{"formula": "berndtite (stannic sulfide)", "sg": "P3̄m1", "xc": "optB86b-vdW", "C33 [GPa]": 27.8, "C44 [GPa]": 10.1, "C66 [GPa]": 45.0, "observed": "C33 39 GPa (2H (also labelled 1T), trigonal berndtite, single crystal, 295 K, rho*v_L^2 from time-domain Brillouin scattering velocity)"}
{"formula": "face-centered cubic strontium", "xc": "revPBE", "C33 [GPa]": 13.7, "C44 [GPa]": 9.1, "C66 [GPa]": 9.1, "observed": "C44 9.9 GPa (from measured phonon spectra)"}
{"formula": "YbAs", "sg": "Fm-3m", "xc": "vdW-DF-cx", "C33 [GPa]": 168, "C44 [GPa]": 17.7, "C66 [GPa]": 17.7, "observed": "C44 47 GPa (NaCl structure, single crystal, Brillouin scattering)"}
{"formula": "delafossite PdCrO₂", "xc": "MS2", "C33 [GPa]": 556, "C44 [GPa]": 52.9, "C66 [GPa]": 74.3}
{"formula": "cubic ZrW₂O₈ (zirconium tungstate)", "sg": "P2₁3", "xc": "r2SCAN+rVV10", "C33 [GPa]": 156, "C44 [GPa]": 25.8, "C66 [GPa]": 25.8, "observed": "C44 27.4 GPa (alpha, cubic, 300 K, resonant ultrasound)"}
{"formula": "coloradoite (mercury(II) telluride)", "xc": "HSEsol", "C33 [GPa]": 58.8, "C44 [GPa]": 23.7, "C66 [GPa]": 23.7, "observed": "C44 20.4 GPa (single crystal, 290 K)"}